| Compound | Space group | Case | Functional | Remark | Static relative permittivity | lab value |
|---|---|---|---|---|---|---|
| ZnCd4SSe4 | Imm2 | - | r²SCAN | doubtful | 10.0 | - |
| Rb2SeI4 | No. 139 | - | GGA-PBEsol | - | 7.8 | - |
| Rb2SCl6 | No. 225 | - | DFT-LDA | - | 8.4 | - |
| CaTiF6 | Fm-3m | +2% uniaxial strain along [110] | r2SCAN+D3(BJ)-ATM | - | 5.9 | - |
| zinc aluminate spinel | - | - | r2SCAN+D3(BJ) | - | 8.4 | static permittivity = 8.6 (microwave dielectric measurement) |
| Sn3GeS8 | C2 | - | r²SCAN | - | 8.4 | - |
| CsAuClF2 | No. 12 | - | GGA-PBEsol | - | 5.5 | - |
| rubidium platinum selenide RbPt2Se3 | No. 166 | - | r2SCAN+D3(BJ) | doubtful | 10.5 | - |
| sodium lithium tin oxide NaLi3Sn2O6 | No. 1 | - | r²SCAN | - | 8.0 | - |
| Li2YSbSe4 | P2/m | - | GGA-PBEsol | - | 51.0 | - |
| ScTaO4 (scandium tantalate) | No. 36 | - | GGA-PBEsol | - | 25.2 | - |
| GaO (gallium monoxide) | No. 44 | +0.5% uniaxial strain along [010] | r²SCAN | - | 7.7 | - |
| MgZnSSe | No. 160 | +1.5% biaxial strain in the (10-10) plane | r²SCAN | - | 8.1 | - |
| A-type lanthanum oxide | - | -0.75% uniaxial strain along [1-100] | GGA-PBEsol | - | 26.4 | unstrained La2O3 (P-3m1): static permittivity = 30 (approximate value) |
| PbZn2HgS4 | I-42m | - | r²SCAN | - | 13.0 | - |
| zinc cadmium sulfide Zn3CdS4 | No. 215 | - | GGA-PBEsol | - | 9.3 | - |